Computed values

With MACE-MPA-0 (machine-learned potential), we obtain for Mn2Fe2Pd3 [Imm2] a formation enthalpy of 0.0 eV per atom.
With DFT-PBEsol, we obtain for GaYCl6 [R-3] a static εr of 13.
With SOGGA, we obtain for ZnNa4Sb2 [R-3m] a calculated bandgap energy of 0.7 eV.
With rVV10, we obtain for CCl3F3Ge [C2/m] a direction-averaged hole mass mh (harmonic mean) of 2.680 m_0.
Calculations on AlMnB [C2/m] (+3.6% biaxial strain in the (001) plane, other dimensions held) with HISS yield a calculated lowest direct band-gap energy E_dir of 0.992 eV, a strain energy of 38.87 meV per atom and a ⟨σ∥⟩ (tension positive) of 15.84 GPa.
Calculations on SnFe6Ge [P4/mmm] with LAK yield an average DOS within approximately ±0.2 eV of the Fermi level of 0.360 states/eV per atom, a spin polarization near EF of -19.00 % and a largest local spin magnetic moment μ_spin of 2.861 Bohr magnetons.
With PET-OMat-S (machine-learned potential), we obtain for SmInTe2 [R-3m] a C44 of 25.08 GPa, a νH of 0.225, a longitudinal acoustic velocity (polycrystalline average) of 2.935 km/s, a transverse acoustic velocity vT in polycrystalline form of 1.749 km/s and a Debye temperature from elastic constants of 175.6 K.
Calculations on SnSc3 [Pm-3m] with DFT (r2SCAN) yield a C44 of 41.03 GPa, a νH of 0.307, a longitudinal acoustic velocity (polycrystalline average) of 4.827 km/s, a transverse acoustic velocity vT in polycrystalline form of 2.546 km/s and a Debye temperature from elastic constants of 298.4 K.
With DFT (r2SCAN), we obtain for Ge7Si [Cm] a minimum distance from Si to its nearest neighbors of 2.402 Å and a d_max from Si to its first coordination shell of 2.419 Å.
With DFT (LDA), we obtain for AgAuAl [Amm2] (remark: doubtful: it includes the strain energy of another functional's geometry) a configurational energy (Fmm2 ordering taken as zero) of 6.354 meV per atom.
With MACE-MPA-0 (machine-learned potential), we obtain for HgS [R3m] an atomic volume of 27 Å³ per atom. Experimentally, HgS (F-43m) has a volume of 25.05 Å³/atom (diffraction).
Calculations on Al3Co6Y2B [P-6m2] (-3% uniaxial strain along [0001], other dimensions held) with DFT-PBEsol (remark: doubtful) yield a strain energy of 8.798 meV per atom.